DFT results

At the r²SCAN level, H6 K2 Li1 Rh1 (Fm3̄m, No. 225) shows a ΔEf of -0.41 eV per atom.
According to HSE, Cr1 Mo4 Ta3 (P4/mmm, No. 123) (remark: doubtful: it includes the strain energy of another functional's geometry) has a ΔEf of 0.01 eV per atom.
According to r2SCAN+D3(BJ)+SOC, a neutral V_{Si} center (8-fold site) in Rh4 Si3 Sr1 (P4/mmm, No. 123) (32-atom host supercell) has an electronic density of states near the Fermi level (within about 0.4 eV) of 0.396 states/eV per atom.
At the TASK level, the (110) face of Cu1 Mg1 Ni1 Sc1 (F4̄3m, No. 216) (film thickness 8.8 Å) shows an electronic density of states near the Fermi level (within about 0.2 eV) of 0.573 states/eV per atom.
At the r²SCAN level, Ba2 Ga3 Pb1 Pt2 (P1, No. 1) shows a V/N of 25.1 A^3/atom.
According to HSE, In2 S1 Te2 (Fdd2, No. 43) has a calculated largest energy gap near the Fermi level of 1.875 eV and a calculated energy of the lowest unoccupied state relative to the highest occupied state of 1.875 eV.
At the r2SCAN+D3(BJ) level, MgMn2O8 (P-3m1) shows a V/N of 13.4 A^3/atom.
According to PET-OMat-S (machine-learned potential), a neutral V_{Ge} center (site 3 of 13) in Ge13 Sn1 (Cm, No. 8) (42-atom supercell, Ge-rich conditions) has an E_f of 2.27 eV.
At the GGA-PBEsol level, Ba1 O3 Zr1 (I4/mcm, No. 140) shows a ΔEf of -3.43 eV per atom. Measurements on Ba1 O3 Zr1 (Pm-3m) find a formation enthalpy of -1780 kJ/mol (298 K, Barin's thermochemical tables).
At the r²SCAN level, Br1 C4 I1 K2 N4 (C2/m, No. 12) shows an average distance from I to its 2 nearest neighbors of 2.267 Å and an average distance from Br to its 2 nearest neighbors of 2.110 Å.
According to r²SCAN, P substituting for N in Hf3GaN2 (P63/mmc) (1 in 16) has an electronic density of states near the Fermi level (within about 0.4 eV) of 0.344 states/eV per atom.
According to DFT-LDA, Bi3 Sb1 Se3 (P2₁/m, No. 11) has a calculated largest energy gap near the Fermi level of 0.391 eV and a calculated energy of the lowest unoccupied state relative to the highest occupied state of 0.391 eV.
At the PET-OMat-S+D3(BJ) (machine-learned potential) level, a neutral As_{Ga} center (site 2 of 6) in Al1 As4 Ga3 (P3m1, No. 156) (48 atoms per supercell, pure elements as reference) shows an E_f of 2.00 eV.
At the vdW-DF3-opt2 level, Ca2 N3 Nb1 (C2/c, No. 15) shows a directionally averaged hole effective mass (harmonic mean) of 0.581 m₀.
According to r²SCAN, a neutral Mo_{Nb} center (site 2 of 4) in Mo1 Nb7 (P4/mmm, No. 123) (32-atom host supercell) has an electronic density of states near the Fermi level (within about 0.4 eV) of 1.195 states/eV per atom.
At the HSEsol level, the (010) face of Cd2 Mg1 Se3 (Imm2, No. 44) (film thickness 6.4 Å) shows a CBM depth below vacuum of 3.77 eV.
According to r2SCAN+D3(BJ)-ATM, the (010) surface of Sc6Sb5Se (C2/m) (6.1 Å film) has a work function of 4.25 eV.
According to HSE, the (110) face of O5 Ru1 W1 (Amm2, No. 38) (film thickness 4.0 Å) (remark: doubtful: it includes the strain energy of another functional's geometry) has a surface energy of 0.94 J/m².
According to vdW-DF2, a Co_{Al} center (12-fold site) in φ-Mn₃Al₁₀ (on 1 of 20 sublattice sites) has an electronic density of states near the Fermi level (within about 0.4 eV) of 0.603 states/eV per atom, a spin polarization near the Fermi level of 8.96 %, a net magnetic moment of the simulation cell (spin only) of 2.064 μB and a largest atomic spin magnetic moment of 0.418 μB.
At the r2SCAN+D3(BJ)+SOC level, Sb1 Te2 Ti2 (R3̄m, No. 166) shows an electronic density of states near the Fermi level (within about 0.4 eV) of 0.753 states/eV per atom.
According to evGW@r2SCAN, KNa7O4 (Imm2) has a calculated electronic band gap of 3.10 eV.
At the r2SCAN+D3(BJ)-ATM level, a Te_{Sb} center (next to 2 Ga and 2 In) in As1 Ga1 In1 Sb1 (Cm, No. 8) (doped with 16.7% tellurium) shows a calculated energy of the lowest unoccupied state relative to the highest occupied state of 0.000 eV.
According to r²SCAN, a neutral Au_{Ni} center in Ag1 Au1 Ni2 Sn4 (C2/m, No. 12) (32 atoms per supercell, pure elements as reference) has an E_f of 0.36 eV.
According to HSE, a P_{S} center in S2 Sr1 (C2/c, No. 15) (on 1 of 16 sublattice sites) has a calculated energy of the lowest unoccupied state relative to the highest occupied state of 1.057 eV, a net magnetic moment of the simulation cell (spin only) of 1 μB and a largest atomic spin magnetic moment of 0.298 μB.